DFT results

GeSiO4 in P21212 (at 8 GPa) was studied in PBE, where its volume equals 8.5 Å³/atom.

Experimentally, In (I4/mmm) has a volume of 26.14 Å³/atom (diffraction). Within PET-MAD-S 1.6 (machine-learned potential), In in I41/amd is found to have a volume of 26.9 Å³/atom.

TiTa in Pm-3m was studied in PBEsol, where its volume equals 16.9 Å³/atom.

Within r²SCAN, Zr2InC MAX phase (biaxially strained by -3% in the (0001) plane) is found to have a volume of 17.6 Å³/atom.

Within MACE-MPA-0 (machine-learned potential), In2GaAlSe6 in R3 is found to have a volume of 23.9 Å³/atom.

When unstrained InS (Pnnm) is measured, the volume is 23.29 Å³/atom (diffraction). Within LDA, InS in I4/mcm (ε_[110] = -2.25%, uniaxial) is found to have a volume of 23.0 Å³/atom.

Within PET-OMat-S (machine-learned potential), GeSi9 in Cm is found to have a volume of 20.7 Å³/atom.

As measured, YSb (Fm-3m) has a volume of 29.28 Å³/atom (diffraction). B1 YSb was studied in r²SCAN, where its volume equals 30.0 Å³/atom.

Experimentally, Ag (Fm-3m) has a volume of 17.06 Å³/atom (diffraction). 3C-Ag was studied in PBEsol, where its volume equals 16.6 Å³/atom.

In experiments on MnF2 (P42/mnm), the volume is 13.11 Å³/atom (diffraction). rutile MnF2 was studied in SevenNet-l3i5 (machine-learned potential), where its volume equals 13.8 Å³/atom.

As measured, SnO2 (P42/mnm) has a volume of 11.91 Å³/atom (diffraction). rutile SnO2 in P42/mnm was studied in PW91, where its volume equals 12.5 Å³/atom.

TcN in Pm-3m was studied in vdW-DF2, where its volume equals 11.8 Å³/atom.

Within PET-OMAD-S (machine-learned potential), YSc2Ga3N6 in P3m1 is found to have a volume of 10.8 Å³/atom.

Within PET-OMat-S (machine-learned potential), Cu3Sn2Sb2 in Cm is found to have a volume of 20.7 Å³/atom.

Within PBEsol, TaVRe in Imma (ε_[001] = -1%, uniaxial) is found to have a volume of 15.3 Å³/atom.

Within MACE-MPA-0 (machine-learned potential), GaAlS3 in Cm is found to have a volume of 19.6 Å³/atom.